First-principles data

Formula & Space group & System & Functional & Volume [Å^3/atom] & experiment \\
\hline
Y2LiNaSe4 & Cm & - & r2SCAN & 24.2 & - \\
MoW2TaS8 & Pmm2 & - & rev-vdW-DF2 & 18.2 & - \\
Ni4CoSi10 & C2/m & uniaxial strain ε = +3% along [010] & PBE & 13.4 & - \\
AlGaSc2O6 & P-6m2 & biaxially strained by -0.75% in the (10-10) plane & PBEsol & 10.6 & - \\
face-centered cubic Cu & - & - & RPBE & 12.4 & volume = 11.50 Å³/atom (diffraction) \\
HfSc2Fe & P4/mmm & - & LDA & 17.6 & - \\
Pd2Pt2GeSi3 & Pm & - & PBEsol & 15.0 & - \\
Zr5HfN6 & P-6m2 & biaxially strained by -1% in the (10-10) plane & PET-OMat-S (machine-learned potential) & 11.9 & - \\
ordered Cd0.5Zn0.5S & P3m1 & uniaxial strain ε = +2% along [0001] & PET-OMAD-S (machine-learned potential) & 22.1 & - \\
ordered Sn0.625Ge0.375 & P-43m & biaxially strained by -2.4% in the (001) plane & PBEsol & 29.3 & - \\
Na4RbK3Se4 & P-43m & - & PET-OMat-S (machine-learned potential) & 34.0 & - \\
Cu3BiP2Cl2 & Fmm2 & - & PBE+D3 & 20.4 & - \\